Within r²SCAN, Hf2SnN MAX phase in P63/mmc is found to have a mean atomic volume of 16.6 Å3/atom.
TiVSnC in P-3m1 was studied in r2SCAN+rVV10, where its mean atomic volume equals 14.0 Å3/atom.
PrRe<sub>4</sub>Si<sub>2</sub> in Cmmm was studied in r²SCAN, where its mean atomic volume equals 17.2 Å3/atom.
Within r2SCAN+D4, CuSbS3 in R-3 is found to have a mean atomic volume of 20.8 Å3/atom.
Within r²SCAN, CaZn<sub>2</sub>P<sub>2</sub> in P-3m1 is found to have a mean atomic volume of 19.0 Å3/atom. Experimentally, CaZn2P2 (P-3m1) has a volume of 19.31 Å³/atom (diffraction).
Within r2SCAN+rVV10, α-magnesium sulphate is found to have a mean atomic volume of 10.8 Å3/atom. In experiments on it, the volume is 10.96 Å³/atom (4 K, diffraction).
Within r²SCAN, LaHg<sub>6</sub> in P4/mmm is found to have a mean atomic volume of 26.8 Å3/atom.
Cs<sub>3</sub>SnTe<sub>3</sub> in C2/c was studied in r2SCAN+rVV10, where its mean atomic volume equals 45.7 Å3/atom. Measurements on it find a volume of 45.48 Å³/atom (223 K, diffraction).
triclinic KCdGeAs2 in P-1 was studied in r2SCAN+rVV10, where its mean atomic volume equals 25.9 Å3/atom. Experiment gives it a volume of 26.13 Å³/atom (173 K, diffraction).
Within HSE06, AgZn<sub>2</sub>InS<sub>4</sub> in I-4 is found to have a mean atomic volume of 22.2 Å3/atom.
Ca2GaSn in Amm2 was studied in r²SCAN, where its mean atomic volume equals 28.2 Å3/atom.
Within r²SCAN, spinel magnesium cobaltite is found to have a mean atomic volume of 9.4 Å3/atom.
Within r²SCAN, Cs8KAu4 in I4/m is found to have a mean atomic volume of 68.1 Å3/atom.
Within r2SCAN+rVV10, Nb8Mo in Fmmm is found to have a mean atomic volume of 17.6 Å3/atom.
MgZn2P2 in P-3m1 was studied in r²SCAN, where its mean atomic volume equals 17.3 Å3/atom.
Within HSE06, La4Ti3O12 in R-3 is found to have a mean atomic volume of 12.2 Å3/atom. Measurements on it find a volume of 12.33 Å³/atom (diffraction).
Sc5AsSe5 in C2/m was studied in r²SCAN, where its mean atomic volume equals 21.9 Å3/atom.
NiNbO<sub>3</sub> in P-1 was studied in r2SCAN+U, where its mean atomic volume equals 10.9 Å3/atom.
BaAgGa<sub>6</sub> in P4/mmm was studied in r²SCAN, where its mean atomic volume equals 21.1 Å3/atom.
Within r²SCAN, Sc<sub>4</sub>SiN<sub>3</sub> in P6<sub>3</sub>/mmc is found to have a mean atomic volume of 13.2 Å3/atom.
Within r²SCAN, ScTi3N4 in Cmmm is found to have a mean atomic volume of 9.9 Å3/atom.
AlCrO<sub>3</sub> in C2/c was studied in r2SCAN+U, where its mean atomic volume equals 10.8 Å3/atom.
Within r²SCAN, Co5Ge in Cmmm is found to have a mean atomic volume of 11.3 Å3/atom.
Sr4Hg3Tl in I4/mmm was studied in r²SCAN, where its mean atomic volume equals 31.8 Å3/atom.
Nb<sub>2</sub>Se<sub>3</sub> in P2<sub>1</sub>/m was studied in r²SCAN, where its mean atomic volume equals 20.6 Å3/atom. In the lab, Nb2Se3 (P21/m) shows a volume of 20.02 Å³/atom (diffraction).
epsilon-indium(III) sulfide was studied in HSE06, where its mean atomic volume equals 22.1 Å3/atom. Measurements on it find a volume of 21.83 Å³/atom (diffraction).
OsGe in P2<sub>1</sub>3 was studied in r²SCAN, where its mean atomic volume equals 14.8 Å3/atom.
Within r²SCAN, MnCoGa in P-3m1 is found to have a mean atomic volume of 12.7 Å3/atom.
Within HSE06, BiAlTeO<sub>6</sub> in P312 is found to have a mean atomic volume of 12.4 Å3/atom.
Within r2SCAN+rVV10, Y<sub>2</sub>Ni<sub>2</sub>Sn in Immm is found to have a mean atomic volume of 19.6 Å3/atom.
Sr<sub>3</sub>Sc<sub>4</sub>O<sub>9</sub> in R3 was studied in r²SCAN, where its mean atomic volume equals 13.7 Å3/atom.
Within r²SCAN, YMgIn in P6<sub>3</sub>/mmc is found to have a mean atomic volume of 25.0 Å3/atom.